DFT results

Crystal	Space group	Case	observed	Functional	Remark	Result
CaZrTeO6	P312	N substituting for O, 1 in 18	-	r2SCAN+D3(BJ)-ATM	-	net spin magnetic moment per cell 1 μB; largest local spin magnetic moment μ_spin 0.718 μB
tetragonal Ni5Fe	P4/mmm	(110) face, 3.5 Å thick film	-	PBEsol	-	surface energy σ 2.6 J m-2
NiSe	-	(0001) film, about 8 Å thick	-	TM	-	density of electronic states g(E) within roughly 0.2 eV on either side of the Fermi level 0.801 states/eV per atom
monoclinic Pb2Cd2Rb3Cs	Pm	-	-	PET-OMat-S (machine-learned potential)	-	ΔE_f -0.2 eV/atom
monoclinic AgRb2Cl7	C2/m	V_Rb⁰, 40-atom cell, μ_i = μ_i(pure element)	-	PBEsol	-	formation energy E_f 5.1 eV
Mg2SrI6	-	Cl_I (next to 2 Mg and 1 Sr) in a sheet, on 1 of 18 sublattice sites	-	SCAN	-	theoretical maximum bandgap in the neighbourhood of the Fermi energy 4.115 eV; theoretical energy separation between the highest filled and lowest empty states 4.115 eV
triclinic Co2Rb5O4	P-1	Ir_Co (3-fold site), on 1 of 8 sublattice sites	-	r2SCAN	-	theoretical maximum bandgap in the neighbourhood of the Fermi energy 0.621 eV
tetragonal Cu8Rh	I4/mmm	Pt_Cu (next to 10 Cu and 2 Rh), on 1 of 24 sublattice sites	-	r2SCAN	-	substitutional energy -0.4 eV
hexagonal SrHOI	P63mc	(11-20) face, 8.4 Å thick film	-	PBEsol	-	ionization energy 5.8 eV
tetragonal Cu2DySi2	I4/mmm	(100) face, 3.9 Å thick film	-	PBEsol	-	spin polarisation of the electronic states near the Fermi level -76.70 %; largest local spin magnetic moment μ_spin 4.601 μB
Zn2SiO4-V	Imma	Mg substituting for Zn (site 3 of 3), 1 in 8	-	HSE06	-	a-axis lattice constant 5.744 Å; b-axis lattice constant 11.49 Å; c-axis lattice parameter 8.392 Å; mean distance between the dopant and its 6 nearest neighbours 2.096 Å; atomic volume change ΔΩ/Ω_0 -0.417 %
tetragonal In2S3	I41md	Te_S (2-fold site), on 1 of 18 sublattice sites	undoped In2S3 (beta, tetragonal, I41/amd): band gap = 2.0 eV (single crystal, optical absorption)	HSE06	-	theoretical maximum bandgap in the neighbourhood of the Fermi energy 2.438 eV; theoretical energy separation between the highest filled and lowest empty states 2.438 eV
cubic Cd4RhY	F-43m	-	-	SOGGA	-	Poisson's ratio from the Hill-averaged bulk and shear moduli 0.284; polycrystalline longitudinal sound velocity 4.326 km/s; S-wave velocity of the polycrystalline material 2.374 km/s; Debye temperature from elastic constants 292.6 K
ZrNbAlC	P63mc	In substituting for Al, 1 in 8	-	r2SCAN	-	a-axis lattice constant 3.199 Å; c-axis lattice parameter 14.41 Å; mean distance between the dopant and its 12 nearest neighbours 3.104 Å; atomic volume change ΔΩ/Ω_0 0.909 %
tetragonal Ni2PtFe2Mn	P4mm	-	-	PBEsol	not the ground state	density of electronic states g(E) within roughly 0.2 eV on either side of the Fermi level 0.880 states/eV per atom; spin polarisation of the electronic states near the Fermi level -33.48 %; polycrystalline shear modulus in the Voigt-Reuss-Hill approximation 91.88 GPa; Young's modulus E in the Hill approximation 237.2 GPa; C11 330.7 GPa; C12 57.62 GPa
AlZr6As2	-	(10-10)-oriented film, thickness: approx. 13 Å, indexing: ordered cell, substitution: Sc for outermost Zr	-	PBEsol	-	density of electronic states g(E) within roughly 0.2 eV on either side of the Fermi level 0.780 states/eV per atom
hexagonal Fe3Ge	-	Pd_Ge, on 1 of 6 sublattice sites	-	rMS-RPBEl	-	density of electronic states g(E) within roughly 0.4 eV on either side of the Fermi level 0.686 states/eV per atom; spin polarisation of the electronic states near the Fermi level -29.89 %; net spin magnetic moment per cell 43.17 μB; largest local spin magnetic moment μ_spin 2.491 μB
monoclinic Zn2Mg3Sr4	C2/m	-	-	r2SCAN+rVV10	-	density of electronic states g(E) within roughly 0.2 eV on either side of the Fermi level 0.747 states/eV per atom
tetragonal PdRh3	P4/mmm	-	-	BLYP	doubtful: it includes the strain energy of another functional's geometry	ΔE_f 0.1 eV/atom
HfTi2V2N5	I4/mmm	(001) surface, 10.6 Å film	-	PBEsol	-	vacuum work function 3.1 eV
ZrAg5	C2/m	-	-	r2SCAN+SOC	-	density of electronic states g(E) within roughly 0.4 eV on either side of the Fermi level 0.429 states/eV per atom
monoclinic Sn5PbSe6	C2/m	-	-	PBEsol	-	mean Se–neighbor distance (6 nearest neighbors) 2.988 Å
cubic Li6PO5Cl	F-43m	Cl_i⁰, 52-atom supercell	-	r2SCAN	-	net spin magnetic moment per cell 1 μB; largest local spin magnetic moment μ_spin 0.381 μB
tetragonal Mg4K2Cs2SbAs3	I4mm	-	-	LDA	-	hole eff. mass (directional harmonic avg.) 0.566 m₀